Calculated properties

Within r2SCAN+rVV10, As4Se2S3 [C2/c] ([100] axis strained uniaxially by -2.4%) (remark: doubtful) is found to have a k (589 nm) of 0.935. Sc4TiMnPt6 [P-3m1] was studied in PBEsol, where its near-Fermi-level density of states (DOS, window half-width ≈ 0.4 eV) equals 0.722 states/eV per atom, its spin polarization near the Fermi level equals -8.72 % and its highest spin moment of any atom equals 3.221 Bohr magnetons. C4H6O2S2 [P-1] (at 1.5 gigapascals) was studied in PBEsol+D3(BJ), where its calculated lowest direct band-gap energy E_dir equals 2.493 eV. Within rMS-RPBEl, CdIn2SiO6 [R3] ([0001] axis strained uniaxially by +3%) is found to have an electron effective mass m* of 0.20 m_0. Within AM05, Rb3ReO4 [Imm2] (remark: doubtful: it includes the strain energy of another functional's geometry) is found to have a formation enthalpy of -1.6 eV/atom. Within PBEsol, SrIrNi [Imma] (remark: without LO-TO splitting) is found to have a highest phonon wavenumber at q = 0 (without LO–TO splitting) of 204 1/cm. As measured, C13H12N2O2 (P-1) has a volume of 10.06 Å³/atom (298 K, diffraction). Within rVV10, C13H12N2O2 [P-1] is found to have a volume per atom of 9 A^3/atom. Within r2SCAN, ZrTiV3Fe [R3m] is found to have a calculated density of 6.463 g/cm3, an average distance from each atom to its closest neighbor of 2.588 Å, a lattice parameter along the a axis of 5.133 Å, a c-axis length of 11.75 Å and a Fe-site bond length averaged over the 6 nearest neighbours of 2.455 Å. Ti3Cu4 [I4/mmm] ([110] axis strained uniaxially by -1.5%) was studied in PET-OMat-S (machine-learned potential), where its E_strain equals 2.045 meV atom⁻¹ and its uniaxial normal stress (compression negative) equals -3.045 GPa. Within PBEsol+DMFT, FeCoNi3 [R3m] (at 4 gigapascals) is found to have a largest persistent d-electron local moment in the paramagnet of 1.876 Bohr magnetons and a maximum short-time (τ = 0) d-shell moment of 2.413 Bohr magnetons. Within PET-OMAD-S (machine-learned potential), Ta3Sb4 [I4/mmm] is found to have a volume per atom of 20 A^3/atom. Ba2Fe2OSe2Cl2 [I4/mmm] was studied in r2SCAN, where its bulk modulus K equals 58 GPa.